## NbTiCN (P4/mmm, no. 123)
MS2 results
volume: 10 Å³/atom

## rock-salt scandium nitride, on the lattice of HfN
PBEsol results
remark: without LO-TO splitting
top zone-centre optical mode: 293 cm-1
experiment: ScN (Fm-3m): highest zone-centre phonon = 340.7 cm⁻¹ (film, spectroscopic ellipsometry)

## ordered AlSe₀.₅S₀.₅ (P-6m2, no. 187)
r2SCAN+rVV10 results
ΔH_f: -0.9 eV per atom

## TiAl₂SrO₆ (R32, no. 155)
PBEsol+U results
calculated direct band gap: 2.061 eV

## Ti3CN2 (C2/m)
r2SCAN+D3(BJ) results
volume: 10 Å³/atom

## t-selenium
PBE results
remark: without LO-TO splitting
top zone-centre optical mode: 226 cm-1
experiment: highest zone-centre phonon = 237 cm⁻¹ (trigonal selenium, single crystal, A1, Raman)

## ordered Si₀.₅Ge₀.₅ (P3m1, no. 156), at 4 GPa
GW (G₀W₀@PBE) results
calculated direct band gap: 1.177 eV

## FeCoPtNi (Pmmm), +3% shear strain between [010] and [100]
LDA results
magnetization M: 1.3 μB per atom
experiment: unstrained Fe0.25Co0.25Ni0.25Pt0.25 (alloy, Fm-3m): saturation moment per atom = 1.464 μB (magnetization isotherm at 50 K)

## Sn₂CuAu (P-6m2, no. 187)
MACE-MPA-0 (machine-learned potential) results
remark: without LO-TO splitting
top zone-centre optical mode: 203 cm-1

## SnIn₂ZnO₆ (P-6m2, no. 187), at 3 GPa
PBEsol results
volume: 12 Å³/atom

## CaSe2 (I4/mmm)
PBEsol+D3 results
remark: without LO-TO splitting
top zone-centre optical mode: 226 cm-1

## ordered ScIn₀.₅Al₀.₅O₃ (Cm, no. 8)
PBE results
remark: doubtful: it includes the strain energy of another functional's geometry
ΔH_f: -2.8 eV per atom